Simulation summary

r2SCAN run on Y6AsSe5 in C2/m finished: lattice constant a = 7.066 Å, lattice constant b = 12.26 Å, lattice constant c = 7.087 Å
PBEsol run on BaFeO3 in Pm-3m, no. 221 finished: lattice constant a = 3.886 Å; vs experiment: a = 3.97 Å (cubic perovskite, powder)
r2SCAN run on Al3NZr5 in P63/mcm, no. 193, phosphorus replacing nitrogen (P_{N}), 1 of 4 replaced finished: lattice constant a = 8.230 Å, lattice constant c = 5.794 Å, mean distance from the doped site to its 6 nearest neighbours = 2.542 Å, change in volume per atom = 2.765 %
r2SCAN run on GeSe3Tl2 in P-1, no. 2, arsenic replacing selenium (As_{Se}) (site 2 of 3), 1 of 18 replaced finished: lattice constant a = 6.936 Å, lattice constant b = 7.048 Å, lattice constant c = 8.842 Å, mean distance from the doped site to its nearest neighbour = 2.367 Å, change in volume per atom = -1.160 %
r2SCAN run on CdSnO3 in P21/m, In substituting for Sn, 1 in 6 finished: lattice constant a = 5.850 Å, lattice constant b = 3.269 Å, lattice constant c = 8.330 Å, mean distance from the doped site to its 6 nearest neighbours = 2.183 Å, change in volume per atom = 0.289 %
r2SCAN run on Cd3S2Se3Zn2 in Cm, no. 8, arsenic replacing selenium (As_{Se}) (next to 1 Cd and 3 Zn), 1 of 9 replaced finished: lattice constant a = 7.118 Å, lattice constant b = 4.110 Å, lattice constant c = 17.18 Å, mean distance from the doped site to its 4 nearest neighbours = 2.469 Å, change in volume per atom = -0.206 %
r2SCAN run on C2SeTeZr4 in P-6m2, no. 187, titanium replacing zirconium (Ti_{Zr}) (site 1 of 2), 1 of 16 replaced finished: lattice constant a = 3.509 Å, lattice constant c = 12.89 Å, mean distance from the doped site to its 3 nearest neighbours = 2.244 Å, change in volume per atom = -1.000 %
r2SCAN run on Hg2SeTe5Zn4 in P3m1, no. 156, gold replacing zinc (Au_{Zn}) (site 1 of 4), 1 of 12 replaced finished: lattice constant a = 4.359 Å, lattice constant c = 21.74 Å, mean distance from the doped site to its 4 nearest neighbours = 2.722 Å, change in volume per atom = 0.052 %
r2SCAN run on L12 Rh3Ti, bismuth replacing titanium (Bi_{Ti}), 1 of 8 replaced finished: lattice constant a = 3.844 Å, mean distance from the doped site to its 12 nearest neighbours = 2.787 Å, change in volume per atom = 1.848 %
PBEsol run on β-ClCs finished: lattice constant a = 6.889 Å, density = 3.420 g/cm³, mean distance to the nearest neighbour = 3.445 Å, mean distance from Cl to its 6 nearest neighbours = 3.445 Å; vs experiment: a = 6.94 Å (β, NaCl type), density 3.23 g/cm³ (halite type, high-temperature phase)
HSE06 run on Hg2MgS4Zn in R3m, no. 160 finished: lattice constant a = 4.052 Å, lattice constant c = 39.76 Å, density = 5.454 g/cm³, mean distance to the nearest neighbour = 2.442 Å, shortest distance between two atoms = 2.342 Å
r2SCAN run on zinc-blende BePo in F-43m finished: lattice constant a = 5.870 Å; vs experiment: a = 5.827 Å
PBEsol run on Cl4Fr2Mn in I4/mmm, no. 139 finished: lattice constant a = 5.098 Å, lattice constant c = 16.94 Å
r2SCAN run on C3Ge5Si5Sn3 in Pm, no. 6, antimony replacing germanium (Sb_{Ge}) (site 1 of 5), 1 of 10 replaced finished: lattice constant a = 6.607 Å, lattice constant b = 3.801 Å, lattice constant c = 12.63 Å, mean distance from the doped site to its 4 nearest neighbours = 2.520 Å, change in volume per atom = 1.761 %
r2SCAN run on BeCu2I4 in I-42m, no. 121, magnesium replacing copper (Mg_{Cu}), 1 of 10 replaced finished: lattice constant a = 6.148 Å, lattice constant c = 11.42 Å, mean distance from the doped site to its 4 nearest neighbours = 3.027 Å, change in volume per atom = 3.940 %
r2SCAN run on TlGaO2 in Ima2, Mg substituting for Tl, 1 in 8 finished: lattice constant a = 5.771 Å, lattice constant b = 8.069 Å, lattice constant c = 5.334 Å, mean distance from the doped site to its 3 nearest neighbours = 2.032 Å, change in volume per atom = -1.119 %